First-principles data

orthorhombic MoNaKO4 (#43); DFT (PBEsol); formation energy: -2.10 eV per atom
Cs5Ca2Sn2Cl13 (I4mm), (001) surface; r²SCAN+rVV10; surface energy: 0.15 J/m²
trigonal RhAg2O2 (#164); r2SCAN meta-GGA; density: 8.42 g/cm³; energy above competing phases: 15 meV/atom; cohesive energy: 3.92 eV/atom; states at Fermi level: 0.41 per eV per atom
spodumene (AlLiSi2O6); r2SCAN meta-GGA; volume: 9.7 Å³ per atom; vs expt.: volume 9.71 Å³/atom (293 K, diffraction)
trigonal zinc metal (Zn) (#164); DFT (PBEsol); density: 7.66 g/cm³; states at Fermi level: 0.27 per eV per atom; vs expt.: Zn (hcp, P63/mmc): density 7.14 g/cm³ (293 K)
NV defect (q = −1) in 3C-SiC with one C atom in a back position and strain components of −0.8%, −0.8% and 0%; r²SCAN energies of spin-polarised determinants; zero-spin state above the triplet: 0.12 eV
hexagonal Sc4O4SeS (#194); HSE06 hybrid DFT; calculated least direct gap: 2.85 eV
CsTaO3 (Pbcm); r2SCAN meta-GGA; formation energy: -2.69 eV per atom
BaIr4Al4 (P4/nmm), (001) surface; r2SCAN meta-GGA; work function: 1.85 eV
scheelite-type yttrium orthoarsenate (#88); r2SCAN meta-GGA; density: 5.41 g/cm³; energy above competing phases: 7 meV/atom; cohesive energy: 5.67 eV/atom; vs expt.: YAsO4 (chernovite, I41/amd): density 4.866 g/cm³ (single crystal, calculated from X-ray cell)
purple gold (AuAl2), (110) surface; DFT (PBE); work function: 4.54 eV
silicon-doped BP with a dopant concentration of 10^16.3 cm⁻³, annealed at 1100 °C after growth at 1100 °C, an anion share of 1 and a hydrogen partial pressure of 10^−3 bar; VASP (PBEsol with hybrid band edges); log10 of the compensating charge per cm³: 16.23; supersaturation: -0.285 eV